Calculated properties

Task: estimate the HSE06+BSE result for NaCaYF6 [P3].
Answer: binding energy E_bind of the lowest momentum-direct exciton 1.364 eV, spectral position of the lowest-energy bright exciton 8.462 eV and real part of the complex refractive index at 589 nm with excitonic effects 1.580

Q: What does HSE06+BSE give for scheelite-type yttrium orthovanadate [I41/a] (uniaxially strained by -3% along [001])?
A: The binding energy E_bind of the lowest momentum-direct exciton is 1.000 eV, the spectral position of the lowest-energy bright exciton is 3.781 eV and the real part of the complex refractive index at 589 nm with excitonic effects is 2.273.
When unstrained YVO4 (tetragonal, I41/amd) is measured, the refractive index is 2.1 (single crystal, average index).

Q: What does G0W0+BSE give for C6H8B2O4 [P-1] ((010) biaxial strain, ε = +2.4%)?
A: The binding energy E_bind of the lowest momentum-direct exciton is 1.533 eV, the spectral position of the lowest-energy bright exciton is 4.425 eV and the real part of the complex refractive index at 589 nm with excitonic effects is 1.726.

Q: What does HSE06+BSE give for post-aragonite calcium carbonate (external pressure of 4 GPa)?
A: The binding energy E_bind of the lowest momentum-direct exciton is 1.760 eV, the spectral position of the lowest-energy bright exciton is 5.787 eV and the real part of the complex refractive index at 589 nm with excitonic effects is 1.854.
In experiments on CaCO3 (calcite) at ambient pressure, the refractive index is 1.658 (at 589 nm, one index of a birefringent crystal).

Task: estimate the G0W0+BSE result for silicon tetrachloride [I-43m] (external pressure of 0.5 GPa).
Answer: binding energy E_bind of the lowest momentum-direct exciton 2.770 eV, spectral position of the lowest-energy bright exciton 7.915 eV and real part of the complex refractive index at 589 nm with excitonic effects 1.568

Q: What does HSE06+BSE give for CaB2O3F2 [P31m]?
A: The binding energy E_bind of the lowest momentum-direct exciton is 1.235 eV, the spectral position of the lowest-energy bright exciton is 7.783 eV and the real part of the complex refractive index at 589 nm with excitonic effects is 1.659.

Task: estimate the G0W0+BSE result for wolframite-type MgWO4 [P2/c].
Answer: binding energy E_bind of the lowest momentum-direct exciton 1.114 eV, spectral position of the lowest-energy bright exciton 4.501 eV and real part of the complex refractive index at 589 nm with excitonic effects 2.137
As measured, it has a refractive index of 2.167 (at 1064 nm, greatest principal value, prisms).

Task: estimate the HSE06+BSE result for Ca3Sc3Si2TaO14 [P321].
Answer: binding energy E_bind of the lowest momentum-direct exciton 1.182 eV, spectral position of the lowest-energy bright exciton 5.103 eV and real part of the complex refractive index at 589 nm with excitonic effects 1.932

Task: estimate the HSE06+BSE result for Cs2InH4F [P4/mmm].
Answer: binding energy E_bind of the lowest momentum-direct exciton 0.839 eV

Q: What does HSE06+BSE give for C14H24Si2 [C2/m] (at 2 GPa)?
A: The binding energy E_bind of the lowest momentum-direct exciton is 2.078 eV, the spectral position of the lowest-energy bright exciton is 4.761 eV and the real part of the complex refractive index at 589 nm with excitonic effects is 1.825.

Q: What does HSE06+BSE give for lime (CaO) ((110) biaxial strain, ε = -2.4%)?
A: The binding energy E_bind of the lowest momentum-direct exciton is 0.451 eV, the spectral position of the lowest-energy bright exciton is 5.107 eV and the real part of the complex refractive index at 589 nm with excitonic effects is 2.008.
In the lab, unstrained CaO (Fm-3m) shows a refractive index of 1.837 (at 600 nm).

Q: What does evGW0+BSE give for sodium octafluorotantalate [C2/c] (external pressure of 2 GPa)?
A: The binding energy E_bind of the lowest momentum-direct exciton is 3.373 eV, the spectral position of the lowest-energy bright exciton is 8.087 eV and the real part of the complex refractive index at 589 nm with excitonic effects is 1.453.